Computed values

tetragonal germanium dioxide in I4_1/amd | LC-ωPBE | calculated lowest direct band-gap energy E_dir 10.85 eV; vs measured: GeO2 (rutile, P42/mnm): band gap 4.68 eV (10 K, optical absorption)
chalcopyrite MgSiAs2 in I-42d | DFT-HSE06 | calculated lowest direct band-gap energy E_dir 1.815 eV; vs measured: band gap 1.83 eV
monoclinic CdZn2BeSeTe3 in Pm, pressurized to 8 GPa | HLE16 | calculated lowest direct band-gap energy E_dir 2.180 eV
monoclinic ZnHgCdMgS4 in Pm | GW (G0W0 from r²SCAN) | calculated lowest direct band-gap energy E_dir 2.475 eV
cubic BiAgSrBa in F-43m | WC (remark: doubtful: the gap is so narrow that the bands may be crossed or inverted) | calculated lowest direct band-gap energy E_dir 0.481 eV
α-carbon monoxide in P2_13, pressurized to 1 GPa | RS-DDH | calculated lowest direct band-gap energy E_dir 11.31 eV
orthorhombic HfNa2Li2Te4 in C222 | evGW0@r²SCAN | calculated lowest direct band-gap energy E_dir 5.084 eV
AgPS in Pnma, +1.2% biaxial strain in the (001) plane | DFT-r2SCAN | calculated lowest direct band-gap energy E_dir 0.426 eV
trigonal HgYO6I in P312, in the unit cell of AcHgO6I | DFT-HSE06 | calculated lowest direct band-gap energy E_dir 2.690 eV
orthorhombic ordered Ga0.6Al0.4P in Imm2 | DD-RSH-CAM | calculated lowest direct band-gap energy E_dir 2.381 eV
La3CuSnSe7 in P63 | DD-RSH-CAM | calculated lowest direct band-gap energy E_dir 2.660 eV
trigonal Mg2Cd2SeTe3 in P3m1, +1.5% [1-100]/[11-20] shear strain | DFT-HSE06 | calculated lowest direct band-gap energy E_dir 1.990 eV
tetragonal CdRb2F4 in I4/mmm, +1.6% (001) biaxial strain, out-of-plane dimension fixed | DFT-HSE06 | calculated lowest direct band-gap energy E_dir 6.898 eV
Cd3Zn3S5Se in P3m1 | DFT-HSE06 | calculated lowest direct band-gap energy E_dir 2.282 eV
orthorhombic CdPb3SSe3 in Imm2, +1% (001) biaxial strain, out-of-plane dimension fixed | HSE12 | calculated lowest direct band-gap energy E_dir 1.788 eV
orthorhombic Zn2MgSeTe2 in Imm2, +2.25% [100]/[010] shear strain | DFT-HSE06 | calculated lowest direct band-gap energy E_dir 2.525 eV